Calculated properties

greenockite (cadmium(II) sulfide), -1.2% uniaxial strain along [0001]; PBE+D3; strain energy E_s: 0.812 meV per atom; longitudinal stress in uniaxial tension (+) or compression (−): -0.725 GPa
trigonal ordered Sc₀.₅Ga₀.₅N (P3m1), +3.6% shear strain between [11-20] and [0001]; PBEsol; directionally averaged hole effective mass (harmonic mean): 0.939 m_e; strain energy E_s: 2.841 meV per atom; shearing stress (τ): 1.974 GPa
GaAlP2 (P3m1); GFN1-xTB (tight binding); volume: 21.9 A^3/atom
hexagonal BeHfSi (P6₃/mmc); PBEsol; unit-cell edge length a: 3.686 angstrom; cell parameter along the c axis: 7.042 angstrom; crystal density: 8.642 g cm⁻³; average nearest-neighbor distance: 2.339 angstrom
marcasite-type RuAs2 (Pnnm); SevenNet-l3i5+D3(BJ) (machine-learned potential); frequency of the lowest Γ-point optical mode (negative values denote imaginary frequencies): 82.03 cm⁻¹
rutile zinc(II) fluoride (P4₂/mnm); PBEsol; frequency of the lowest Γ-point optical mode (negative values denote imaginary frequencies): 56.40 cm⁻¹; mean electronic dielectric constant ε_∞: 2.572; directionally averaged long-wavelength refractive index: 1.604; refractive index difference n_e − n_o: 0.032; vs experimental value: refractive index 1.497 (rutile, single crystal)
wurtzite InN (P63mc), +1% biaxial strain in the (0001) plane; PBEsol; volume: 15.6 A^3/atom; vs experimental value: unstrained InN (P63mc): volume 15.39 Å³/atom (diffraction)
rhombohedral GaInSe₂Te (R3m); PBE+D3(BJ); volume: 24.6 A^3/atom
hexagonal ordered W₀.₅Mo₀.₅Se₂ (P6̄m2); GW (G₀W₀@PBE); calculated band gap: 1.17 eV; vs experimental value: W0.5Mo0.5Se2 (monolayer, P63/mmc): optical gap 1.63 eV (monolayer, 12 K, photoluminescence)
CsCl-type LiPb, -2.4% uniaxial strain along [110]; PBEsol; DOS near E_F (about ±0.2 eV): 0.340 states/eV per atom; average v_F: 13.80 10⁵ m/s; strain energy E_s: 2.006 meV per atom; longitudinal stress in uniaxial tension (+) or compression (−): -1.237 GPa
Ag2Na2Cl3Br (Pmm2), +2.4% biaxial strain in the (001) plane, other dimensions held; PET-OMAD-S (machine-learned potential); strain energy E_s: 5.713 meV per atom; avg. in-plane stress (+ = tension): 1.615 GPa
monoclinic C₃Hf₅Ta₂ (C2/m), at 3 GPa; r2SCAN; DOS near E_F (about ±0.2 eV): 0.608 states/eV per atom